Computed values

1. hexagonal Ni3Sc2Si (P63/mmc): DFT (r2SCAN) modulus of rigidity 85 GPa, E-modulus 216 GPa
2. KAlO2 (Fd-3m): DFT (r2SCAN) modulus of rigidity 41 GPa, E-modulus 108 GPa
3. trigonal NbHf2C3(01-14) (P-3m1): DFT (r2SCAN) electron work function 3.7 eV
4. cubic Al2Ta3C (P4132), pH: 7: a Pourbaix diagram (r²SCAN, with tabulated energies of ions and oxides) ΔG_pbx (pH 7, 1.23 V) 7.95 eV atom⁻¹, dissolved plus gaseous atom fraction on an O- and H-free basis (pH = 7, E = 1.23 V) 17 %, Pilling–Bedworth ratio for the O-containing solids formed at pH 7 and 1.23 V 1.8
5. Rh7Pt5 (C2/m): DFT (r2SCAN) (remark: the magnetic order is undecided) net magnetic moment μ 0.2 μ_B/atom
6. monoclinic SnBiSe2Br(100) (C2/m): r²SCAN+rVV10 surface energy σ 0.2 J/m²
7. W3MoSe8 (P-6m2): r²SCAN+D4 K0 48 GPa
8. olivine-type calcium thiosilicate: an estimate of Ce³⁺'s light (r²SCAN+U ΔSCF and a learned potential's force constants) Ce(III) luminescence Stokes shift (est.) 0.30 eV, estimated PL linewidth of each Ce(III) doublet component at T = 300 K 216 meV
9. tetragonal SnCdAg2Te4 (I-42m): hybrid DFT (HSE06) hole Fermi surface complexity factor (HSE06) 0.8, mh* in the lightest direction (HSE06) 0.44 m0, HSE06-calculated hole mass mh along the highest-mass direction 0.48 m0, smallest HSE06-calculated vertical energy distance from the hole band to the next band near the VB edge 0.06 eV, assured valence-band Fermi surface complexity factor Nv*K* from HSE06 0.8, assured HSE06 hole DOS effective mass 0.38 m0
10. orthorhombic RhRu6Ta5(112) (Immm): DFT (r2SCAN) electron work function 4.3 eV
11. V2W4Mo3 (P-3m1): DFT (r2SCAN) volume 15 Å³ per atom
12. HoMn6Ge6 (P6/mmm): DFT (r2SCAN) K0 135 GPa
13. HfTi4Se10 (P-3m1), (0001) surface: RPBE adsorption energy of atomic hydrogen at the GGA-RPBE level 0.74 eV
14. AcAlO3 (Pm-3m): DFT (r2SCAN) K0 203 GPa
15. breithauptite (NiSb) (P63/mmc): DFT (r2SCAN) mass density 8.74 g/cc, energy above the convex hull of competing phases -75 meV per atom, cohesive energy per atom 3.83 eV atom⁻¹, N(EF) 0.43 per eV per atom; vs observed: density 8.639 g/cm³ (breithauptite, X-ray density)
16. cubic Nd2Hf2O7 (neodymium hafnium oxide) (Fd-3m): hybrid DFT (HSE06) (remark: 4f levels left out) calculated band-gap energy 5.5 eV; vs observed: band gap 5.0 eV (single crystal, ultraviolet absorption)